Calculated properties

GeNb7S16 [P-1]
functional: r²SCAN+rVV10
calculated band gap: 0.00 eV

Sr₃LaSc₈O₁₆ [Pm, #6], (101) surface plane
functional: r2SCAN
surface energy σ: 1.41 J m⁻²

CuNbF8 [P-1]
functional: HSE06
calculated Eg (direct): 2.94 eV
calculated electronic band gap Eg with SOC included: 2.92 eV

LaAlSi₂S₆ [R3, #146]
functional: r2SCAN
mass density: 2.93 g/cc
energy above the convex hull of competing phases: 154 meV atom⁻¹
cohesive energy: 4.62 eV atom⁻¹

Gd3Ga5O12 [Ia-3d], (100) surface
functional: r2SCAN
surface energy σ: 1.52 J m⁻²

TlAl₇Cr₈Sb₈O₄₈ [Cmm2, #35]
functional: r²SCAN+U
cell volume per atom: 10.2 Å³ per atom

CsSrBr₃ [Pnma, #62]
functional: r2SCAN
net magnetization: 0.00 μB per atom

sperrylite (PtAs₂)
functional: rev-vdW-DF2
formation energy per atom: -0.50 eV atom⁻¹
expt.: formation enthalpy = -176 kJ/mol (give or take 0.051, at 298 K, from decomposition pressures by torsion effusion)

Y2AlRh2F15 [R-3c]
functional: r2SCAN
net magnetization: 0.00 μB per atom

Sr₂₃HgSi₈O₄₀ [P2, #3]
functional: r2SCAN
bulk modulus: 60 GPa

MgZn7O8 [Cm]
functional: HSE06
formation energy per atom: -1.69 eV atom⁻¹

TiWO₅ [Cc, #9]
functional: r2SCAN
bulk modulus: 39 GPa

D019 WIr₃ [P6₃/mmc, #194], face: (0 0 1)
functional: r²SCAN+rVV10
mean specific surface energy of the Wulff polyhedron: 3.59 J m⁻²
Wulff area ratio A_{hkl}/A_total for the dominant form: 36 %
flatness of the Wulff construction: 1.05
elongation of the Wulff shape: 1
sphericity of the equilibrium crystal shape: 0.96
formation energy E_f of 5 nm NPs: 0.033 eV atom⁻¹

MnPd₃Cd₂ [P2/m, #10], (001) surface plane
functional: RPBE
Ead of H using RPBE: 0.04 eV

CsKBa₅Nb₈O₂₆ [P4/mmm, #123]
functional: r2SCAN
formation energy per atom: -3.04 eV atom⁻¹

Mn₄AlBi₄ [I4/m, #87]
functional: r2SCAN
shear modulus μ: 16 GPa
E: 43 GPa

MgNi₂Pt₉Zn₄ [Pmmm, #47], (021) surface plane
functional: r2SCAN
surface energy σ: 1.82 J m⁻²

ordered Ga₀.₇₅Al₀.₂₅Te [P3m1, #156], (101̄3) surface plane
functional: r²SCAN+rVV10
remark: may be polar
surface energy σ: 0.60 J m⁻²

Cs₂AuTi₉N₁₂ [P1̄, #2]
functional: r2SCAN
remark: with spin-orbit coupling
energy above the convex hull of competing phases: 62 meV atom⁻¹

Sc₅Zr₂WN₈ [C2/m, #12]
functional: PBEsol
net magnetization: 0.00 μB per atom

CuMo2N3 [P-6m2]
functional: r2SCAN
cell volume per atom: 10.7 Å³ per atom

W₃Ga [P4/nmm, #129]
functional: r2SCAN
shear modulus μ: 118 GPa
E: 306 GPa

PaZr4Ti2MoSe16 [C2/m]
functional: r²SCAN+rVV10
cell volume per atom: 25.0 Å³ per atom

LaGeSe₃ [R3̄, #148]
functional: HSE06+D3
calculated Eg (direct): 1.87 eV
calculated electronic band gap Eg with SOC included: 1.78 eV
mass density: 5.30 g/cc
energy above the convex hull of competing phases: 163 meV atom⁻¹